Simulation summary

At the r2SCAN level, CaLaNiFeO$_{6}$ in Pc shows a net magnetization of 0.50 μB/atom.
According to HSE06, β-Zn3(PO4)2 in P21/c has a theoretical minimum direct band gap of 5.55 eV.
At the HSE06 level, TaVO4 in I41md shows a largest local moment of 1.54 μ_B, a saturation magnetisation μ_0M_s of 0.35 T and an energy gain of the FM state over the most stable alternative spin configuration of 3 meV per magnetic atom.
At the r2SCAN+rVV10 level, a Li$_{8}$NbO$_{6}$(001) slab in P$\bar{1}$ shows a surface formation energy of 0.56 J/m2.
At the r2SCAN level, Sn$_{5}$SbTe$_{4}$ in I4/mmm shows an enthalpy of formation of -0.19 eV per atom.
According to r2SCAN, a Pd$_{2}$TlIn$_{2}$(0001) slab in P$\bar{3}$m1 (remark: on (0001), with the saddle 0.26 eV below the gas) has a r2SCAN E$_{act}$ for surface dissociation of H$_{2}$S (gas-phase initial state) of 0.00 eV.
At the r2SCAN level, Zr$_{2}$Fe$_{2}$Ni$_{5}$ in C2/m shows a net magnetization of 0.67 μB/atom.
At the r2SCAN level, a Sc$_{2}$Fe$_{3}$Al(11$\bar{2}$3) slab in P6$_{3}$/mmc shows a surface formation energy of 1.92 J/m2.
At the r2SCAN level, Rb2CeF6 in Cmcm, no. 63 (spin polarisation off) shows a theoretical density of 4.52 g cm⁻³ and a cohesive energy of the solid of 4.83 eV per atom.
According to r2SCAN, a CaZn$_{2}$Sb$_{2}$(0001) slab in P$\bar{3}$m1 has an E$_{vac}$ − E$_{VBM}$ of 4.53 eV.
According to r2SCAN, ScAlCO in R-3m has a net magnetization of 0.00 μB/atom.
At the r2SCAN+rVV10 level, KPdGa$_{2}$Ge in C222$_{1}$ shows a bulk modulus of 65 GPa.
According to r2SCAN, RbMn$_{4}$O$_{8}$ in C2/m has a shear modulus of 63 GPa and an E-modulus of 167 GPa.
At the r2SCAN level, In$_{7}$OsV$_{8}$O$_{32}$ in C2/m shows a theoretical density of 4.94 g cm⁻³, an energy above the convex hull of competing phases of 19 meV per atom and a cohesive energy of the solid of 5.40 eV per atom.
According to r2SCAN, Mg3Rh3Bi in R-3m has an average volume per atom of 17.7 Å³ per atom.
According to HSE06, Ge$_{3}$P$_{4}$ in P$\bar{4}$3m has a theoretical minimum direct band gap of 0.77 eV.
According to r2SCAN, the (121) surface of SrAg6O4 in Pnna has a surface formation energy of 0.81 J/m2.
According to r2SCAN, NbMo$_{2}$Re in F$\bar{4}$3m has an enthalpy of formation of -0.15 eV per atom.
According to r2SCAN, Rh$_{26}$Pd$_{39}$C in R$\bar{3}$ (spin polarization neglected) has a theoretical density of 12.00 g cm⁻³, a cohesive energy of the solid of 4.64 eV per atom and an electronic density of states at the Fermi level N(E$_{F}$) of 1.78 per eV per atom.
At the r2SCAN level, La$_{3}$Y$_{2}$Mg$_{3}$ in Immm shows a theoretical density of 4.36 g cm⁻³, an energy above the convex hull of competing phases of 26 meV per atom, a cohesive energy of the solid of 3.22 eV per atom and an electronic density of states at the Fermi level N(E$_{F}$) of 1.32 per eV per atom.
At the r2SCAN+rVV10 level, RbCu$_{2}$TaSe$_{4}$ in Ama2 shows an enthalpy of formation of -0.86 eV per atom.
According to r2SCAN, Ba$_{3}$TiS$_{5}$ in I4/mcm has an average volume per atom of 27.9 Å³ per atom. Experiment gives it a volume of 27.40 Å³/atom (diffraction).
According to r2SCAN, L10 FeNi in P4/mmm has a largest local moment of 2.95 μ_B, a saturation magnetisation μ_0M_s of 1.84 T, an absolute spin polarisation at the Fermi level of 55 % and an energy gain of the FM state over the most stable alternative spin configuration of 136 meV per magnetic atom. When Fe0.5Ni0.5 (alloy, Fm-3m) is measured, the ordered moment is 2.54 μB (single crystal, for Fe, 300 K, disordered, neutron scattering). When FeNi (fcc, Fm-3m) is measured, the saturation magnetisation is 1.6 T.
At the r2SCAN level, Pd$_{8}$Zn$_{2}$P in C2/m shows a theoretical density of 10.35 g cm⁻³, an energy above the convex hull of competing phases of 50 meV per atom, a cohesive energy of the solid of 3.97 eV per atom and an electronic density of states at the Fermi level N(E$_{F}$) of 0.36 per eV per atom.
According to an independent-particle absorption spectrum (r2SCAN, shifted to HSE06's gap), K$_{2}$CaH$_{4}$ in I4/mmm (gap: HSE06, wavelength: 589, thickness: 500) has a theoretical energy of the absorption threshold above the fundamental gap of 0.08 eV, a refractive index at 589 nm of 1.66 and a birefringence Δn at 589 nm of 0.016.
At the HSE06 level, Na$_{2}$Sm$_{2}$Ti$_{3}$O$_{10}$ in I4/mmm (remark: 4f moments left out) shows a net magnetization of 0.00 μB/atom.
At the r2SCAN level, LiSr$_{4}$B$_{3}$N$_{6}$ in Im$\bar{3}$m shows a theoretical density of 3.81 g cm⁻³, an energy above the convex hull of competing phases of -39 meV per atom and a cohesive energy of the solid of 5.28 eV per atom. Experiment gives it a density of 3.797 g/cm³ (cubic, X-ray density).
At the r2SCAN level, Pr$_{3}$Si$_{2}$S$_{8}$Cl in C2/c shows an enthalpy of formation of -1.77 eV per atom.
At the r2SCAN level, Sr$_{2}$Pd$_{3}$As$_{3}$ in Immm shows an enthalpy of formation of -0.95 eV per atom.
At the r2SCAN level, Mg$_{17}$Zn$_{9}$NiO$_{27}$ in R3m shows a theoretical density of 4.87 g cm⁻³, an energy above the convex hull of competing phases of 36 meV per atom and a cohesive energy of the solid of 4.72 eV per atom.
According to r2SCAN+U+rVV10, MnCrSeO$_{6}$ in P2$_{1}$2$_{1}$2 has a theoretical minimum direct band gap of 1.41 eV.
According to r2SCAN, CaRh$_{6}$GeP$_{3}$ in P$\bar{6}$m2 has an enthalpy of formation of -0.87 eV per atom.